NbBe2 (#227)
functional: r2SCAN meta-GGA
volume: 11.6 Å³ per atom

CsAlP2O7 (P21/c)
functional: r2SCAN+rVV10
volume: 13.2 Å³ per atom

Rb2BiH (#63)
functional: r2SCAN meta-GGA
volume: 44.4 Å³ per atom

CaPdPb (#189)
functional: DFT (PBE)
formation energy: -0.62 eV per atom

In11Ta4F24 (P-1)
functional: r2SCAN+rVV10
net magnetic moment: 0.00 μB per atom

LaSeBr (#14)
functional: HSE06 hybrid DFT
computed band gap: 3.20 eV

wolframite-type ZnMoO4
functional: r2SCAN, of the electrons alone
birefringence: 0.232
refractive index: 2.345

Cs3H(SH)2 (#12), gap: HSE06, wavelength: 589, thickness: 500
functional: r2SCAN+rVV10 with independent particles and HSE06's gap, at 589 nm
refractive index at 589 nm, if that lies below the direct gap: 1.88
birefringence at 589 nm, if that lies below the direct gap: 0.114

Ru2Ir7C (#164)
functional: r2SCAN meta-GGA
volume: 13.3 Å³ per atom

Li2ZnGeTe4 (#82)
functional: HSE06 hybrid DFT
computed least direct gap: 2.10 eV

Pb4Er4HgTe11 (#12)
functional: DFT (PBEsol)
formation energy: -0.81 eV per atom

Ni2Ga3 (#164)
functional: r2SCAN meta-GGA
phonon-limited resistivity at 300 K along the best direction in r2SCAN: 6.28 μΩ cm
ratio of the highest to the lowest resistivity by direction in r2SCAN: 1.47
phonon-limited resistivity at 77 K by Ziman's formula in r2SCAN: 0.96 μΩ cm
rise of the phonon-limited resistivity with temperature at 300 K in r2SCAN: 0.369 % per K
Drude lifetime of the electrons at 300 K in r2SCAN: 22.8 fs
plasma energy in r2SCAN: 5.53 eV

Li4Hg (I4/m)
functional: r2SCAN meta-GGA
net magnetic moment: 0.00 μB per atom

YTeSe (#129)
functional: a learned potential, which relaxed it where DFT didn't
volume, as a learned potential alone relaxes it: 25.48 Å³ per atom
formation energy, as a learned potential alone relaxes it: -1.573 eV per atom
energy above rivals, as a learned potential alone relaxes it: 131 meV per atom

Mg3Si6P8 (#212)
functional: r2SCAN+rVV10
formation energy: -0.40 eV per atom

LuMg2Ni (#63)
functional: r2SCAN meta-GGA
volume: 20.7 Å³ per atom

BaTiOF4 (Pbcm)
functional: r2SCAN meta-GGA
volume: 14.0 Å³ per atom
measured: volume 14.02 Å³/atom (diffraction)

6H-PbI2
functional: r2SCAN, of the electrons alone
birefringence: 0.313
refractive index: 2.371
measured: PbI2 (P-3m1): refractive index 2.7

MgNiP2 (#14)
functional: r2SCAN meta-GGA
density: 3.60 g/cm³
cohesive energy: 3.73 eV/atom

BaLaGaO4 (#107)
functional: r2SCAN meta-GGA
volume: 14.2 Å³ per atom
measured: BaLaGaO4 (P212121): volume 15.42 Å³/atom (diffraction)

SnI2 (#12)
functional: r2SCAN+rVV10, averaged at 300 K
mean hole mass: 0.709 mₑ

La2PSe (#166)
functional: r2SCAN+rVV10
formation energy: -2.13 eV per atom

LaBe2Al (R3m)
functional: DFT (PBEsol)
volume: 17.8 Å³ per atom

Li2BrO2(ClO2) (Cm)
functional: r2SCAN+rVV10
formation energy: -0.76 eV per atom

CdCN2 (#166)
functional: r2SCAN meta-GGA
electronic permittivity: 4.16

ScHfReC3 (#187)
functional: r2SCAN meta-GGA
formation energy: -0.54 eV per atom

La2BeO4 (#62)
functional: r2SCAN meta-GGA
volume: 15.0 Å³ per atom

ZrTiO4 (I-4m2)
functional: r2SCAN meta-GGA
formation energy: -3.48 eV per atom
measured: ZrTiO4 (Pbcn): formation enthalpy -2024.1 kJ/mol (298 K)

NaPtB (Pbam), wavelength: 413, thickness: 10
functional: r2SCAN meta-GGA
chroma C*: 21
share of sunlight that a flat surface absorbs: 59 %
transmittance of daylight through a film 10 nm thick: 79 %
width of the hyperbolic range of photon energy: 0.21 eV
contrast of the reflectance between polarisations at 413 nm: 27 points

Ti2NH (#11)
functional: DFT (PBEsol)
net magnetic moment: 0.00 μB per atom

Li8PbO6 (#148)
functional: r2SCAN meta-GGA
net magnetic moment: 0.00 μB per atom

BaNiSb (P-6m2)
functional: r2SCAN meta-GGA
volume: 28.1 Å³ per atom